First-principles data

At the r²SCAN+rVV10 level, CsTlHg2Se4 [I222] shows a theoretical least direct gap of 1.51 eV and a theoretical band gap with spin-orbit coupling of 1.42 eV.
According to HSE06 hybrid DFT, C10H8Cl2O3 [Cc] has a theoretical least direct gap of 4.06 eV and a theoretical band gap with spin-orbit coupling of 3.72 eV.
At the HSE06 hybrid DFT level, trigonal Br6CaKTm [P-31c] (remark: 4f levels left out) shows a theoretical least direct gap of 5.94 eV.
At the HSE06 hybrid DFT level, LaSe2 [Pma2] shows a theoretical least direct gap of 1.19 eV and a theoretical band gap with spin-orbit coupling of 0.51 eV. Measurements on LaSe2 (P21/c) find a band gap of 1.06 eV (film, optical transmission).
At the HSE06 hybrid DFT level, orthorhombic CsHgSbTe3 [Cmc21] shows a theoretical least direct gap of 1.04 eV, a theoretical band gap with spin-orbit coupling of 0.66 eV and a theoretical least direct gap with spin-orbit coupling of 0.95 eV.
At the HSE06 hybrid DFT level, monoclinic Ba2NpS6V [C2/m] shows a theoretical least direct gap of 1.09 eV.
At the HSE06 hybrid DFT level, cubic Fr2I6NaTl [Fm-3m] shows a theoretical least direct gap of 0.64 eV, a theoretical band gap with spin-orbit coupling of 0.48 eV and a theoretical least direct gap with spin-orbit coupling of 0.48 eV.
According to HSE06 hybrid DFT, NaPb2GaO6 [R3] has a theoretical least direct gap of 1.58 eV, a theoretical band gap with spin-orbit coupling of 1.55 eV and a theoretical least direct gap with spin-orbit coupling of 1.58 eV.
At the r2SCAN meta-GGA level, cubic HfMg2Pt [F-43m] shows a theoretical least direct gap of 0.49 eV and a theoretical band gap with spin-orbit coupling of 0.13 eV.
At the HSE06 hybrid DFT level, triclinic H4LiMnO14P4 [P-1] shows a theoretical least direct gap of 3.98 eV.
According to HSE06 hybrid DFT, monoclinic GeNi3S4 [C2] has a theoretical least direct gap of 1.06 eV.
At the HSE06 hybrid DFT level, tetragonal BaO4PdSr [I4mm] shows a theoretical least direct gap of 0.19 eV, a theoretical band gap with spin-orbit coupling of 0.18 eV and a theoretical least direct gap with spin-orbit coupling of 0.29 eV.
At the r²SCAN+U level, monoclinic F6MnTlV [C2] shows a theoretical least direct gap of 1.75 eV and a theoretical band gap with spin-orbit coupling of 1.74 eV.
At the HSE06 hybrid DFT level, orthorhombic AsEuNa3Sb2Sr2 [Amm2] shows a theoretical least direct gap of 1.46 eV.
According to HSE06 hybrid DFT, trigonal MoO8P2 [P-3m1] has a theoretical least direct gap of 2.24 eV and a theoretical band gap with spin-orbit coupling of 2.21 eV.
At the r²SCAN+rVV10 level, triclinic C16H26Cu2N4O12 [P-1] shows a theoretical least direct gap of 1.30 eV.
According to r²SCAN+U, trigonal Cl9Li2Rb3U [P-3m1] has a theoretical least direct gap of 1.91 eV and a theoretical band gap with spin-orbit coupling of 1.53 eV.
According to HSE06 hybrid DFT, BiF3 [Pnma] has a theoretical least direct gap of 6.28 eV, a theoretical band gap with spin-orbit coupling of 5.03 eV and a theoretical least direct gap with spin-orbit coupling of 5.16 eV.
At the HSE06 hybrid DFT level, tetragonal CuGa4InTe8 [P-42m] shows a theoretical least direct gap of 1.07 eV, a theoretical band gap with spin-orbit coupling of 0.78 eV and a theoretical least direct gap with spin-orbit coupling of 0.84 eV.
At the HSE06 hybrid DFT level, C11H10Br2N4 [C2/c] shows a theoretical least direct gap of 3.81 eV and a theoretical band gap with spin-orbit coupling of 3.81 eV.
At the HSE06 hybrid DFT level, monoclinic Cu4NaO12Te2Tl3 [C2/m] shows a theoretical least direct gap of 3.26 eV and a theoretical band gap with spin-orbit coupling of 3.07 eV.
At the HSE06 hybrid DFT level, orthorhombic O2Rb2SSn [Cmcm] shows a theoretical least direct gap of 3.44 eV, a theoretical band gap with spin-orbit coupling of 3.44 eV and a theoretical least direct gap with spin-orbit coupling of 3.44 eV.
According to HSE06 hybrid DFT, rhombohedral C12H30IKN6O6 [R-3] has a theoretical least direct gap of 4.91 eV, a theoretical band gap with spin-orbit coupling of 4.63 eV and a theoretical least direct gap with spin-orbit coupling of 4.65 eV.
At the HSE06 hybrid DFT level, Rb3CaZn2F9 [P-3m1] shows a theoretical least direct gap of 7.35 eV and a theoretical band gap with spin-orbit coupling of 7.34 eV.
At the GW (G0W0@r²SCAN) level, monoclinic O6Ta2V [C2/m] shows a theoretical least direct gap of 2.47 eV, a theoretical band gap with spin-orbit coupling of 2.36 eV, a quasiparticle weight at valence top of 0.67 and a quasiparticle weight at conduction bottom of 0.77.
According to HSE06 hybrid DFT, monoclinic C12H20N2OSi [P21] has a theoretical least direct gap of 4.72 eV and a theoretical band gap with spin-orbit coupling of 4.68 eV.
According to HSE06 hybrid DFT, FrK2Ga9 [I-4m2] has a theoretical least direct gap of 0.59 eV, a theoretical band gap with spin-orbit coupling of 0.36 eV and a theoretical least direct gap with spin-orbit coupling of 0.58 eV.
According to r2SCAN meta-GGA, cubic C6CrCs2FeN6 [Fm-3m] has a theoretical least direct gap of 0.54 eV.
At the HSE06 hybrid DFT level, monoclinic GaGe2Li5O8 [P21] shows a theoretical least direct gap of 5.04 eV and a theoretical band gap with spin-orbit coupling of 5.04 eV.
According to HSE06 hybrid DFT, orthorhombic AlBa3Bi3 [Cmce] has a theoretical least direct gap of 0.76 eV, a theoretical band gap with spin-orbit coupling of 0.19 eV and a theoretical least direct gap with spin-orbit coupling of 0.19 eV.
At the HSE06 hybrid DFT level, half-Heusler AuScSn [F-43m] shows a theoretical least direct gap of 1.68 eV, a theoretical band gap with spin-orbit coupling of 0.16 eV and a theoretical least direct gap with spin-orbit coupling of 1.57 eV.
According to r2SCAN meta-GGA, tetragonal F8Li2NbSr [I-4] has a theoretical least direct gap of 1.70 eV.